{"compound": "Hf4Pt4Zn3Cd", "space_group": "P-1", "system": "+2.4% isotropic strain within the (010) plane", "method": "r²SCAN", "N(E) within ~0.4 eV of EF [states/eV per atom]": 0.400, "energy difference ΔE with respect to the unstrained lattice [meV per atom]": 16.90, "average in-plane normal stress (+ tensile, − compressive) [GPa]": 6.370}
{"compound": "ZnHgSeTe", "space_group": "Pmm2", "method": "Stillinger-Weber (force field)", "remark": "without LO-TO splitting", "maximum zone-center phonon frequency (no LO-TO splitting) [cm^-1]": 302}
{"compound": "SrCaS2O8", "space_group": "R-3", "system": "+0.8% uniaxial strain along [0001]", "method": "PET-OMat-S+D3(BJ) (machine-learned potential)", "atomic volume [Å³ per atom]": 13}
{"compound": "NaFeO6I", "space_group": "P312", "system": "under 5 GPa", "method": "LDA+U", "maximum site-projected spin moment [μB]": 3.555}
{"compound": "La2Pd4GaAl3", "space_group": "P-4m2", "method": "AM05", "atomic volume [Å³ per atom]": 19}
{"compound": "tetragonal Fe2B", "space_group": "I4/mcm", "expt.": "volume 9.24 Å³/atom (diffraction)", "method": "MACE-MPA-0 (machine-learned potential)", "atomic volume [Å³ per atom]": 9}
{"compound": "Nb3Si2", "space_group": "P4/mbm", "system": "+1.6% biaxial strain in the (100) plane, other dimensions held", "method": "r²SCAN", "N(E) within ~0.2 eV of EF [states/eV per atom]": 0.639, "energy difference ΔE with respect to the unstrained lattice [meV per atom]": 10.65, "average in-plane normal stress (+ tensile, − compressive) [GPa]": 6.882}
{"compound": "Mn3CuAl4", "space_group": "Pmmm", "system": "-2.4% isotropic strain within the (001) plane", "method": "GGA-PBEsol", "atomic volume [Å³ per atom]": 12}
{"compound": "Hg8S6TeSe", "space_group": "Pm", "system": "in the Cd8S6TeSe lattice", "method": "r²SCAN", "calculated electronic band gap [eV]": 0.0}
{"compound": "AlGa3TeSeS2", "space_group": "P1", "method": "r²SCAN+D3(BJ)", "atomic volume [Å³ per atom]": 24}
{"compound": "Sb5AlN3As3", "space_group": "P3m1", "method": "r²SCAN+D3(BJ)", "calculated electronic band gap [eV]": 0.0}
{"compound": "Co2Pt2Ni3Al7", "space_group": "P4/mmm", "system": "-2% isotropic strain within the (001) plane", "method": "GGA-PBEsol", "(001) out-of-plane strain [%]": 3.168}